Simulation summary

crystal  symmetry  system  theory  remark  result  observed
monoclinic ordered In2Se2.5S0.5  Cm  -1.2% uniaxial strain along [010]  DFT (LDA)  -  average volume per atom 24 Å^3/atom  -
trigonal SrBa2As2  P-3m1  -0.75% biaxial strain in the (0001) plane  DFT-HSE06  -  theoretical minimum direct energy gap 1.295 eV; strain energy per atom 0.691 meV per atom; mean in-plane normal stress in the tension-positive convention -0.399 GPa  -
trigonal Ga2In2As3Sb  P3m1  +1% biaxial strain in the (0001) plane, other dimensions held  DFT-PBEsol  -  strain energy per atom 2.140 meV per atom; mean in-plane normal stress in the tension-positive convention 1.245 GPa  -
CsRb3TlBr5  P1  -  DFT-PBEsol  -  B0 14 GPa  -
tetragonal LiSrBa  I4mm  -  DFT-r2SCAN  doubtful  average Fermi velocity 2.851 10⁵ m/s  -
tetragonal MgGeN2 (magnesium germanium nitride)  I-42d  at 9 GPa  DFT-HSE06  -  theoretical bandgap energy 4.4 eV  MgGeN2 (Pna21): band gap 4.28 eV (film, optical transmittance)
rock salt magnesium selenide  -  -3% biaxial strain in the (001) plane  WC  -  average volume per atom 19 Å^3/atom  -
cubic NbAg3S4  I-43m  -  MGGAC  -  average electron effective mass 1.72 m0  -
cubic CdZnCaBa  F-43m  on the lattice of BaCaZnIn  DFT-HSE06  -  DOS within ~0.2 eV of EF 0.650 states/eV per atom; average Fermi velocity 5.151 10⁵ m/s  -
orthorhombic Sn2Zr  Fddd  -  SCAN  -  ΔHf -0.5 eV per atom  -
IrCu  I41/amd  -  rev-vdW-DF2  without LO-TO splitting  highest optical phonon frequency at Γ 226 cm^-1  -
orthorhombic Zn3CdTe2Se2  Amm2  -  DFT-PBEsol  -  S-wave velocity of the polycrystalline material 1.970 km/s; Debye temperature ΘD from the average sound velocity 220.3 K  -
tetragonal RuBaAs  P4/nmm  on the lattice of BaRuP  DFT-PBEsol  without LO-TO splitting  highest optical phonon frequency at Γ 281 cm^-1  -
rhombohedral Sc2SSe2  R-3m  -  rVV10  -  orientationally averaged effective hole mass (harmonic average) 0.714 m0; G_VRH 22.26 GPa; Hill-averaged Young's modulus 56.21 GPa; stiffness matrix element C11 104.6 GPa; stiffness matrix element C12 28.38 GPa  -
orthorhombic RuNb  Pmmn  -  r2SCAN+rVV10  -  average volume per atom 16 Å^3/atom  RuNb (P4/mmm): volume 15.88 Å³/atom (diffraction)
tetragonal B3N2P  I-4m2  at 5 GPa  rSCAN  -  theoretical minimum direct energy gap 1.952 eV  -